[MACE-MPA-0 (machine-learned potential)] In3AlN4 (space group Pc), +1% biaxial strain in the (001) plane: volume = 15 Å³ per atom
[GGA-PBE] GaVCGe (space group P3m1): total magnetic moment per atom = 0.2 μB per atom
[PBE+D3(BJ)] Hf3ZrS5Se3 (space group Pm), +1.5% uniaxial strain along [100]: volume = 23 Å³ per atom
[r2SCAN+rVV10] InGaSe2 (space group P63mc): effective mass of electrons = 0.12 m_e
[PBE+D3(BJ)] tetragonal CuI, -1% uniaxial strain along [110] (remark: without LO-TO splitting): top zone-centre optical mode = 159 cm-1; vs measured: unstrained CuI (F-43m): highest zone-centre phonon = 126 cm⁻¹ (300 K, inelastic neutron scattering)
[GGA-PBE] NaBaTiBiO6 (space group F-43m): arithmetic mean of the Voigt and Reuss shear moduli = 65.95 GPa, isotropic Young's modulus in the Voigt–Reuss–Hill (VRH) scheme = 169.9 GPa, c11 = 259.1 GPa, c12 = 71.14 GPa, c44 = 51.87 GPa
[MACE-MPA-0 (machine-learned potential)] Sn3ZnO4 (space group Cmmm): ΔHf = -1.0 eV/atom
[rSCAN] PbSnSb2 (space group P-6m2) (remark: doubtful: it includes the strain energy of another functional's geometry): ΔHf = 0.1 eV/atom